compound; symmetry; case; functional; remark; result; experiment
cubic As3 Ba4; I-43d; -3% uniaxial strain along [001]; PBE+D4; -; "density of states within about 0.4 eV of the Fermi level 0.650 states/eV per atom; energy relative to the unstrained cell 5.968 meV/atom; uniaxial stress, positive in tension -1.841 GPa"; -
tetragonal As1 Cs1 Fe2 Si1; I4mm; no spin; optB88-vdW; -; density of states within about 0.4 eV of the Fermi level 1.020 states/eV per atom; -
trigonal Re1 S1 Se1; P3m1; -; PBE+D3(BJ); -; "density of states within about 0.4 eV of the Fermi level 0.685 states/eV per atom; shear modulus (Hill average) 35.02 GPa; Young's modulus (Hill average) 84.94 GPa; elastic constant C11 128.5 GPa; elastic constant C12 2.01 GPa; elastic constant C13 29.61 GPa"; -
orthorhombic S8 Ta1 W3; Pmm2; +1% biaxial strain in the (010) plane; r²SCAN+D3(BJ); -; "density of states within about 0.4 eV of the Fermi level 0.196 states/eV per atom; energy relative to the unstrained cell 3.188 meV/atom; mean in-plane stress, positive in tension 2.889 GPa"; -
Ge2SbGaTe5; P3m1; P3m1 order with 30% unlike pairs; rVV10; -; "density of states within about 0.4 eV of the Fermi level 0.389 states/eV per atom; energy relative to the P3m1 order with 20% unlike pairs -3.203 meV/atom"; -
skutterudite EuOs4Sb12; -; -; r²SCAN; -; "density of states within about 0.4 eV of the Fermi level 0.526 states/eV per atom; spin polarisation near the Fermi level 29.33 %; largest spin moment on one atom 6.864 μB"; -
monoclinic Ge1 Ir4 Pd4 Si7; Pm; +3% shear strain between [010] and [001]; PBE; -; "density of states within about 0.4 eV of the Fermi level 0.260 states/eV per atom; energy relative to the unstrained cell 3.328 meV/atom; shear stress 2.363 GPa"; -
SnGeBi4Te8; C2/m; -2.25% biaxial strain in the (001) plane, other dimensions held; PBEsol; -; density of states within about 0.4 eV of the Fermi level 0.440 states/eV per atom; -
tetragonal Cu1 Mn1 Sb1; I-4m2; +1% uniaxial strain along [001]; PBE; -; "density of states within about 0.4 eV of the Fermi level 0.392 states/eV per atom; largest spin moment on one atom 3.743 μB"; unstrained Cu1 Mn1 Sb1 (F-43m): ordered moment = 3.4 μB (for Mn, 10 K, time-of-flight neutron powder diffraction refinement)
orthorhombic Co2 Ni1 Si6; Cmmm; -; PBEsol; -; density of states within about 0.4 eV of the Fermi level 0.267 states/eV per atom; -
hexagonal Hf1 N3 Zr2; P63/mmc; -; r²SCAN; -; density of states within about 0.4 eV of the Fermi level 0.245 states/eV per atom; -
monoclinic Ir1 O4 Ru1; P21/c; -3% biaxial strain in the (001) plane; r²SCAN; -; "density of states within about 0.4 eV of the Fermi level 0.535 states/eV per atom; energy relative to the unstrained cell 29.62 meV/atom; mean in-plane stress, positive in tension -16.40 GPa"; -
rhombohedral Co3 Ni1 Si8; R-3m; +3% biaxial strain in the (0001) plane; PBE; -; "density of states within about 0.4 eV of the Fermi level 0.314 states/eV per atom; energy relative to the unstrained cell 22.33 meV/atom; mean in-plane stress, positive in tension 9.223 GPa"; -
monoclinic Al2 Cu1 Ti3; P2/m; -; PBE; -; density of states within about 0.4 eV of the Fermi level 0.950 states/eV per atom; -
hexagonal Ge3 W5; P63/mcm; +0.75% biaxial strain in the (0001) plane; PBEsol; -; "density of states within about 0.4 eV of the Fermi level 0.703 states/eV per atom; energy relative to the unstrained cell 2.658 meV/atom; mean in-plane stress, positive in tension 3.562 GPa"; -
Ta3PbS6; P63/mcm; -; PBE; -; density of states within about 0.4 eV of the Fermi level 0.263 states/eV per atom; -
pyrite-type palladium diselenide; -; -; PBEsol; -; "density of states within about 0.4 eV of the Fermi level 0.561 states/eV per atom; shear modulus (Hill average) 22.97 GPa; Young's modulus (Hill average) 63.80 GPa; elastic constant C11 119.8 GPa; elastic constant C12 83.24 GPa; elastic constant C44 26.74 GPa"; -
orthorhombic Ag1 Ir1 Ru2; Pmm2; -0.5% biaxial strain in the (001) plane; LDA; -; density of states within about 0.4 eV of the Fermi level 1.125 states/eV per atom; -
In6PAs2Sb3; Cm; +1% biaxial strain in the (100) plane, other dimensions held; optB88-vdW; -; density of states within about 0.4 eV of the Fermi level 0.443 states/eV per atom; -
hexagonal Al3 C5 Ta3; P63/mmc; at 15 GPa; PBEsol; -; density of states within about 0.4 eV of the Fermi level 0.236 states/eV per atom; -
orthorhombic O4 Ta1 V1; Pmmm; -; r²SCAN; -; "density of states within about 0.4 eV of the Fermi level 0.332 states/eV per atom; spin polarisation near the Fermi level 74.14 %; largest spin moment on one atom 1.814 μB"; -
MnFe2Pd2Ni7; Pmm2; +0.8% uniaxial strain along [010]; PBE; -; "density of states within about 0.4 eV of the Fermi level 0.833 states/eV per atom; spin polarisation near the Fermi level -44.72 %; largest spin moment on one atom 3.495 μB; energy relative to the unstrained cell 0.370 meV/atom; uniaxial stress, positive in tension 1.254 GPa"; -
rhombohedral Mn3 N1 Sn1; R-3m; at 12 GPa; LDA; -; "density of states within about 0.4 eV of the Fermi level 0.934 states/eV per atom; largest spin moment on one atom 1.120 μB"; Mn3 N1 Sn1 (Pm-3m) at ambient pressure: ordered moment = 2.5 μB (powder, for Mn, 250 K, neutron diffraction)
orthorhombic Al3 Pt5; Pbam; +2.4% biaxial strain in the (001) plane, other dimensions held; PBEsol; -; "density of states within about 0.4 eV of the Fermi level 0.281 states/eV per atom; energy relative to the unstrained cell 22.65 meV/atom; mean in-plane stress, positive in tension 9.896 GPa"; -
orthorhombic Al3 Co1 Ru2; Pmmm; -; PBE; doubtful; density of states within about 0.4 eV of the Fermi level 0.657 states/eV per atom; -
trigonal C4 Nb3 Ta3 Ti2; P3m1; -; PBEsol; doubtful; density of states within about 0.4 eV of the Fermi level 0.580 states/eV per atom; -
Ta4PtAl11; C222; -; LAK; -; density of states within about 0.4 eV of the Fermi level 0.312 states/eV per atom; -
monoclinic Mo2 N3 Ti1; P2/m; on the lattice of Zr2TiN3; PBE; -; density of states within about 0.4 eV of the Fermi level 0.765 states/eV per atom; -
trigonal C1 N5 Ta2 Zr4; P3m1; -; r²SCAN; -; density of states within about 0.4 eV of the Fermi level 0.406 states/eV per atom; -
Nb4TaVC2N4; Cm; +2% uniaxial strain along [100], other dimensions held; PBEsol; -; "density of states within about 0.4 eV of the Fermi level 0.486 states/eV per atom; energy relative to the unstrained cell 6.875 meV/atom; uniaxial stress, positive in tension 10.50 GPa"; -
CdTe5; Pmna; -; optB88-vdW; -; density of states within about 0.4 eV of the Fermi level 0.509 states/eV per atom; -
L10 MnNi; -; at 9 GPa; PBE; doubtful: the run may have ended in a false, metastable or unconverged electronic or spin state; "density of states within about 0.4 eV of the Fermi level 0.924 states/eV per atom; largest spin moment on one atom 2.817 μB"; -